DFT-PBEsol predicts that the (100) surface of LaRhSiN [P4/nmm] (4.0 Å film) has a theoretical band gap of 0.00 eV. HISS predicts that Zn3Cd2S5(010) [Cm, no. 8] (d_slab = 3.9 Å) has a theoretical band gap of 3.97 eV. GW (G0W0 from r²SCAN) predicts that HfSiC2 [Pmc21, no. 26] has a theoretical band gap of 0.71 eV. DFT-HSE06 predicts that Co4Rh2Ir(100) [C2/m, no. 12] (d_slab = 8.5 Å) has a theoretical band gap of 0.00 eV. DFT-HSE06 gives Ag2ClBr(010) [Fmm2, no. 42] (d_slab = 11.8 Å) a theoretical band gap of 3.14 eV. DFT-PBEsol gives Ni3Pt2Co [P-3m1, no. 164] a theoretical band gap of 0.00 eV. DFT-HSE06 gives Mg4SrGe3 [P4/mmm, no. 123] a theoretical band gap of 0.00 eV. HSE12s gives Sn2RuLa5(010) [Pbam, no. 55] (d_slab = 12.5 Å) a theoretical band gap of 0.00 eV. DFT-r2SCAN gives Ga4Rh5Ti(110) [P4/mmm, no. 123] (d_slab = 4.2 Å) a theoretical band gap of 0.00 eV. DFT-r2SCAN gives CuCr2V6Ti6 [Fmmm, no. 69] (remark: doubtful) a theoretical band gap of 0.00 eV. DFT (LDA) predicts that SnGeBi2Se5(010) [Cm, no. 8] (d_slab = 8.7 Å) has a theoretical band gap of 0.36 eV. DFT-HSE06 gives PdCoFeMn [P4mm, no. 99] a theoretical band gap of 0.00 eV. DFT-PBEsol predicts that Cd2Ag3Au4 [C2/m, no. 12] has a theoretical band gap of 0.00 eV. r²SCAN+rVV10+SOC predicts that PbF3(001) [Fm-3m, no. 225] (d_slab = 9.0 Å) has a theoretical band gap of 3.09 eV. DFT-PBEsol predicts that Ru5V3 [Pbam, no. 55] has a theoretical band gap of 0.00 eV. DFT-HSE06 gives Al2Sr3Ge4(110) [C2/m, no. 12] (d_slab = 3.9 Å) a theoretical band gap of 0.57 eV. r²SCAN50 predicts that NiKCsCl5 [Imm2, no. 44] has a theoretical band gap of 3.15 eV. In the lab, bulk CuP2BiSe6 (P-31c) shows a band gap of 1.2 eV (powder, 295 K, diffuse reflectance). DFT (LDA) predicts that a free-standing 2D crystal of CuP2BiSe6 [R-3, no. 148] (1L nanosheet) has a theoretical band gap of 1.33 eV. HISS predicts that InRhRuTi(110) [F-43m, no. 216] (d_slab = 8.8 Å) has a theoretical band gap of 0.00 eV. PBEsol+D3(BJ) gives ZnHgBe2Se4(010) [Cm, no. 8] (d_slab = 7.7 Å) a theoretical band gap of 1.88 eV. DFT-PBEsol gives Sn2NiBa [R-3m, no. 166] a theoretical band gap of 0.00 eV. DFT-PBEsol predicts that In4PN3 [P63mc, no. 186] has a theoretical band gap of 0.00 eV. GW (G0W0 from r²SCAN) gives MgCsBr3(10-10) [P63/mmc, no. 194] (d_slab = 6.5 Å) (remark: doubtful) a theoretical band gap of 7.37 eV. Experiment gives bulk YbB6 (Pm-3m) a band gap of 0.3 eV (approximate, between B 2p valence and Yb 5d conduction states). N12-SX gives YbB6(110) [Pm-3m, no. 221] (d_slab = 8.7 Å) (remark: 4f levels left out) a theoretical band gap of 0.00 eV. HSEsol gives Hg2SeTe(110) [I-42d, no. 122] (d_slab = 9.0 Å) a theoretical band gap of 1.26 eV. When HGaO2 (α, orthorhombic, Pnma) is measured, the optical gap is 5.27 eV (direct allowed, sol-gel film on quartz annealed at 300 C, UV-VIS absorption). r²SCAN+D3(BJ) predicts that alpha-HGaO2 has a theoretical band gap of 4.30 eV. HISS predicts that the (100) surface of CaPdAuAg [I-4m2] (6.3 Å film) has a theoretical band gap of 0.00 eV. HSE12 predicts that ZnSc4(101) [I4/mmm, no. 139] (d_slab = 12.7 Å) has a theoretical band gap of 0.00 eV. HSE12s predicts that Pd6Pt2Nb(100) [C2/m, no. 12] (d_slab = 11.1 Å) has a theoretical band gap of 0.00 eV. PBEsol+D3(BJ) predicts that Al2Ga3P5 [Imm2, no. 44] has a theoretical band gap of 1.47 eV. MS-B86bl predicts that Hg2CdS3 [Imm2, no. 44] has a theoretical band gap of 0.23 eV. DFT-PBEsol predicts that the (100) surface of Ti2VO6 [Pnnm] (4.7 Å film) has a theoretical band gap of 0.00 eV.